Simulation summary

compound, space group, case, method, result, measured
rhombohedral Ga2AuLa, "R-3m, no. 166", "Ge-on-Ga substitution (Ge_Ga), substitution level 1/16", r2SCAN meta-GGA, lattice constant a 4.351 Å; lattice constant c 16.24 Å; mean distance from the doped site to its 10 nearest neighbours 2.987 Å; change in volume per atom -0.058 %, -
ScCd3InO6, R3m, -, r2SCAN meta-GGA, lattice constant a 3.497 Å; lattice constant c 45.58 Å, -
cubic Cs2PoI6, "Fm-3m, no. 225", -, HSE06 hybrid DFT, lattice constant a 12.09 Å; density 4.642 g/cm³; mean distance to the nearest neighbour 3.278 Å; shortest distance between two atoms 2.992 Å, a = 11.79 Å (diffraction)
Ge2Si5C, Amm2, "B substituting for C, 1 in 4", DFT (PBEsol), lattice constant a 3.647 Å; lattice constant b 7.499 Å; lattice constant c 10.59 Å; mean distance from the doped site to its 4 nearest neighbours 2.149 Å; change in volume per atom 0.438 %, -
monoclinic ZrBaGeO5, "C2/c, no. 15", "Al-on-Ge substitution (Al_Ge), substitution level 1/4", HSE06 hybrid DFT, lattice constant a 7.129 Å; lattice constant b 9.565 Å; lattice constant c 7.742 Å; mean distance from the doped site to its 4 nearest neighbours 1.786 Å; change in volume per atom 0.747 %, -
ScNiP, Pnma, -, r2SCAN meta-GGA, lattice constant a 6.333 Å; lattice constant b 3.734 Å; lattice constant c 7.038 Å; density 5.373 g/cm³; mean distance to the nearest neighbour 2.432 Å; shortest distance between two atoms 2.324 Å, -
triclinic SnPb7Se3Te5, "P1, no. 1", -, DFT (PBEsol), lattice constant a 4.451 Å; lattice constant b 7.715 Å; lattice constant c 15.40 Å, -
K2YSbTe4, P2/m, "Br substituting for Te (next to 2 Sb and 1 Y), 1 in 16", r2SCAN meta-GGA, lattice constant a 7.827 Å; lattice constant b 4.567 Å; lattice constant c 8.489 Å; mean distance from the doped site to its 3 nearest neighbours 3.145 Å; change in volume per atom 0.674 %, -